DFT results

## Cd₂SeTe in R3m
PET-OMAD-S (machine-learned potential) results
bulk modulus K: 44 GPa

## HgZnS2 in P63mc
PBE+D3(BJ) results
bulk modulus K: 64 GPa

## Fe₂NiPt in Pmmm
PET-OMat-S (machine-learned potential) results
bulk modulus K: 177 GPa

## N₃Ta₂W in P6̄2m
PET-OMAD-S (machine-learned potential) results
bulk modulus K: 317 GPa

## Cd₂HgSe₃ in Imm2
Stillinger-Weber (force field) results
bulk modulus K: 53 GPa

## CHfW in P3m1
PET-OMat-S (machine-learned potential) results
bulk modulus K: 219 GPa

## Ca₃SSi in Imma
GGA-PBEsol results
bulk modulus K: 42 GPa

## rocksalt SbY in Fm3̄m, same cell size and shape as YBi
r²SCAN results
bulk modulus K: 52 GPa
experimental value: unstrained SbY (NaCl type, Fm-3m): bulk modulus 66 GPa

## Al₂AsP in Ima2
GFN1-xTB (tight binding) results
bulk modulus K: 69 GPa

## YAg4In in F-43m
PET-OMat-S (machine-learned potential) results
bulk modulus K: 78 GPa

## AlInO₃ in R3̄c
MACE-MPA-0+D3(BJ) (machine-learned potential) results
bulk modulus K: 189 GPa

## Mg in Im-3m
PET-MAD-S 1.6 (machine-learned potential) results
bulk modulus K: 37 GPa
experimental value: Mg (P63/mmc): bulk modulus 35.3 GPa (300 K)

## Co₄GeTi in P6̄m2
MACE-MPA-0 (machine-learned potential) results
bulk modulus K: 199 GPa

## Al₃Ti in I4/mmm, same cell size and shape as ZrAl₃
GGA-PBE results
bulk modulus K: 69 GPa
experimental value: unstrained Al3Ti (tI8, I4/mmm): bulk modulus 105.6 GPa (polycrystal, average of single-crystal constants)

## C₆Nb₂Si₃Ta in P3m1
PET-MAD-S 1.6 (machine-learned potential) results
bulk modulus K: 207 GPa

## Cd₂S₃SeZn₂ in P3m1
PET-OMAD-S (machine-learned potential) results
bulk modulus K: 64 GPa

## Co₂FeSi in Fm3̄m
PET-OMat-S (machine-learned potential) results
bulk modulus K: 185 GPa

## body-centered tetragonal Sn in I4/mmm
r²SCAN results
remark: doubtful: the k-mesh, or the interpolation on it, may be too coarse
bulk modulus K: 44 GPa
experimental value: bulk modulus 56.65 GPa (body-centered tetragonal, high-pressure phase, extrapolated to zero pressure, diamond anvil XRD)

## AlAs₂Ga₂P in I4̄m2
PET-OMAD-S (machine-learned potential) results
bulk modulus K: 69 GPa

## C15 Ir₂Sc in Fd3̄m
r²SCAN results
bulk modulus K: 236 GPa

## Sr2CaO3 in P-3m1
SevenNet-0 (machine-learned potential) results
bulk modulus K: 86 GPa

## InS₂Ta in P6̄m2
GGA-PBE results
bulk modulus K: 54 GPa

## HfN₂Zr in P4/mmm
GGA-PBE results
bulk modulus K: 260 GPa

## Br₁₀K₃Mo₂O in I4/mmm
MACE-MPA-0 (machine-learned potential) results
bulk modulus K: 12 GPa

## delta-NNb
PET-MAD-S 1.6 (machine-learned potential) results
bulk modulus K: 251 GPa
experimental value: bulk modulus 292 GPa (single crystal, from measured single-crystal elastic constants)

## LiYTe2 in R-3m
PET-OMat-S (machine-learned potential) results
bulk modulus K: 32 GPa

## AsIn₃P₂ in I4̄m2
MACE-MPA-0 (machine-learned potential) results
bulk modulus K: 64 GPa

## CoMgO₃ in R3̄
r2SCAN+rVV10 results
bulk modulus K: 195 GPa

## Ti3NbSi8 in Cm
PET-OMat-S (machine-learned potential) results
bulk modulus K: 136 GPa

## BaPbTiSnO6 in Aem2
SevenNet-l3i5 (machine-learned potential) results
bulk modulus K: 47 GPa

## HfMnO₃ in R3̄
SevenNet-l3i5 (machine-learned potential) results
bulk modulus K: 144 GPa

## C₂GeSi₃ in I4̄m2
PET-MAD-S 1.6 (machine-learned potential) results
bulk modulus K: 163 GPa